Simulation summary

K in Im-3m (-2.4% biaxial strain in the (110) plane) was studied in WC, where its density of states within about 0.2 eV of the Fermi energy equals 0.730 states/eV per atom, its average Fermi velocity equals 8.325 10⁵ m/s, its orientationally averaged unscreened plasma frequency equals 4.264 eV and its product of resistivity and electron mean free path, averaged over directions equals 21.44 10⁻¹⁶ Ω m². When unstrained K (Im-3m) is measured, the plasma energy is 3.94 eV (from optical plasma edge, core polarisation neglected).
NaLi3Cl4 in Pm-3m was studied in PBE, where its average volume per atom equals 18.9 A^3/atom.
Within PET-OMAD-S (machine-learned potential), C$_{2}$HfNb in P4/nmm (superlattice with a 2 + 2 repeat) is found to have a heat of formation of -0.84 eV per atom.
Within r²SCAN, zinc-blende AsB (at a pressure of 3 GPa) is found to have a theoretical E$_{gap}$ of 1.36 eV. In the lab, AsB (cubic, F-43m) at ambient pressure shows a band gap of 1.81 eV.
TiZr2N3 in I4/mmm was studied in PBEsol, where its ρ$_{ph}$(300 K) in the ab plane equals 23.86 micro-ohm cm, its phonon-limited electrical resistivity ρ$_{c}$ at 300 K equals 29.63 micro-ohm cm, its total EPC strength λ equals 1.008 and its electronic mean free path ℓ at 300 K equals 3.316 nm.
Heusler GeLiPd$_{2}$ in Fm-3m was studied in LDA, where its average volume per atom equals 13.1 A^3/atom.
pyrite FeS$_{2}$ was studied in PBEsol, where its heat of formation equals -0.71 eV per atom. In the lab, it shows a formation enthalpy of -178.2 kJ/mol (pyrite, 298.15 K).
Within PET-OMAD-S (machine-learned potential), hcp Re in P63/mmc (remark: without LO-TO splitting) is found to have a highest optical phonon frequency at Γ of 147 cm⁻¹.
N$_{4}$TiY$_{3}$ in Pm-3m was studied in PBEsol, where its average volume per atom equals 13.1 A^3/atom.
Within GW (G0W0 from PBE), rock-salt BaTe in Fm-3m ((110)-plane biaxial strain: +1%) is found to have a theoretical E$_{gap}$ of 2.48 eV.
HfMoN$_{2}$ in P-6m2 was studied in PBEsol, where its average volume per atom equals 10.7 A^3/atom.
Within LDA, rutile O$_{2}$Sn is found to have an average volume per atom of 11.9 A^3/atom. Experimentally, it has a volume of 11.92 Å³/atom (diffraction).
hcp Mg was studied in PET-OMAD-S (machine-learned potential), where its average volume per atom equals 22.4 A^3/atom. As measured, it has a volume of 23.24 Å³/atom (diffraction).
Within PBEsol, AlAs$_{2}$Ga$_{2}$Sb in I-4m2 is found to have a compression modulus of 63 GPa.
BN in F-43m was studied in GW (G0W0 from PBE), where its theoretical E$_{gap}$ equals 5.98 eV. In experiments on it, the band gap is 6.4 eV (zincblende, 300 K).
fluorite-type NiSi$_{2}$ (at a pressure of 5 GPa) was studied in GFN1-xTB (tight binding), where its average volume per atom equals 14.3 A^3/atom. Experiment gives NiSi2 (Fm-3m) at ambient pressure a volume of 13.17 Å³/atom (diffraction).
BaPb$_{3}$Se$_{4}$ in Pm-3m was studied in PBEsol, where its hole effective mass m$_{h}$* harmonically averaged over directions equals 0.139 m0, its G$_{Hill}$ equals 24.87 GPa, its VRH-averaged elastic modulus E equals 63.83 GPa, its alloy formation enthalpy from the Fm-3m parent compounds BaSe and PbSe equals 26.50 meV per atom, its ν$_{H}$ equals 0.283 and its aggregate compressional wave velocity V$_{P}$ equals 3.337 km/s.
Within GW (G0W0 from PBE), cubic AlP (at a pressure of 1.5 GPa) is found to have a theoretical E$_{g}$^dir of 4.354 eV. In the lab, AlP (F-43m) at ambient pressure shows a smallest direct gap of 3.55 eV (300 K).
Within r²SCAN, CaF2-type Al$_{2}$Pt (at a pressure of 4.5 GPa) is found to have a lowest zone-center optical phonon frequency (negative if imaginary) of 253.7 cm⁻¹, a total EPC strength λ of 0.424 and an electronic mean free path ℓ at 300 K of 13.62 nm.
Within PBEsol, half-Heusler NiSbSc ((001)-plane biaxial strain: +2.25%) (remark: without LO-TO splitting) is found to have a highest optical phonon frequency at Γ of 251 cm⁻¹.
Within PBEsol, Al$_{2}$OsRu in P4/mmm is found to have a density of states within about 0.4 eV of the Fermi energy of 0.706 states/eV per atom, a G$_{Hill}$ of 120.9 GPa, a VRH-averaged elastic modulus E of 310.2 GPa, a highest Γ-point phonon frequency of the simulation cell of 373.6 cm⁻¹, an alloy formation enthalpy from the Pm-3m parent compounds OsAl and RuAl of 2.280 meV per atom and a ν$_{H}$ of 0.283.
diamond-cubic Ge in Fd-3m was studied in PBEsol, where its unit cell dimension a equals 5.674 Å, its ρ$_{calc}$ equals 5.283 g cm⁻³, its avg. NN distance r$_{NN}$ equals 2.457 Å and its average distance between Ge and its 4 nearest neighbours equals 2.457 Å. Experimentally, Ge (Fd-3m) has a = 5.66 Å and a density of 5.3 g/cm³ (diamond, 300 K).
Within LDA, Al$_{3}$As$_{4}$Ga in P-4m2 is found to have a hole effective mass m$_{h}$* harmonically averaged over directions of 0.198 m0.
Within PBEsol, AlNbRhRu in P4mm (remark: without LO-TO splitting) is found to have a highest optical phonon frequency at Γ of 349 cm⁻¹.
Within GW (G0W0 from PBE), wurtzite OZn in P6$_{3}$mc is found to have a theoretical E$_{gap}$ of 2.02 eV. As measured, OZn (P63mc) has a band gap of 3.4 eV (298 K).
Within MS2, C$_{2}$CaCdO$_{6}$ in R-3 (remark: doubtful: it includes the strain energy of another functional's geometry) is found to have an alloy formation enthalpy from the R-3c parent compounds CaCO$_{3}$ and CdCO$_{3}$ of -0.858 meV per atom.
Within PET-OMAD-S (machine-learned potential), B2 RuTi in Pm-3m (at a pressure of 9 GPa) is found to have an aggregate compressional wave velocity V$_{P}$ of 6.629 km/s, a polycrystalline transverse sound velocity of 3.583 km/s and a Debye temperature from elastic constants of 499.4 K.
delafossite CuAlO2 in R-3m (+0.75% uniaxial strain along [11-20]) was studied in PBEsol, where its E$_{strained}$ − E$_{unstrained}$ equals 0.402 meV per atom and its uniaxial tensile stress (negative in compression) equals 1.992 GPa.
Al$_{2}$GaNP$_{2}$ in P3m1 was studied in PET-OMat-S+D3(BJ) (machine-learned potential), where its heat of formation equals -0.48 eV per atom.
GaBAs2 in R3m (-0.75% biaxial strain in the (0001) plane) was studied in revPBE (remark: doubtful: the gap is so narrow that the bands may be crossed or inverted), where its theoretical E$_{g}$^dir equals 0.145 eV.
Within r²SCAN, AlCuIrRu in P4mm is found to have a density of states within about 0.2 eV of the Fermi energy of 0.799 states/eV per atom, an average Fermi velocity of 2.892 10⁵ m/s, a G$_{Hill}$ of 104.5 GPa, a VRH-averaged elastic modulus E of 272.7 GPa, a stiffness matrix element C11 of 343.1 GPa and a stiffness matrix element C12 of 166.8 GPa.
B2 AlRh in Pm-3m ([111] axis strained uniaxially by -1.5%) was studied in PBEsol, where its unit cell dimension a equals 2.965 Å, its ρ$_{calc}$ equals 8.276 g cm⁻³, its avg. NN distance r$_{NN}$ equals 2.535 Å, its shortest center-to-vertex distance in the Rh coordination polyhedron equals 2.535 Å, its d$_{max}$ from Rh to its first coordination shell equals 2.579 Å and its ⟨ε$_{⊥}$⟩ equals 0.393 %. As measured, unstrained AlRh (B2, Pm-3m) has a = 2.981 Å. As measured, unstrained AlRh (Pm-3m) has a density of 8.1 g/cm³ (X-ray).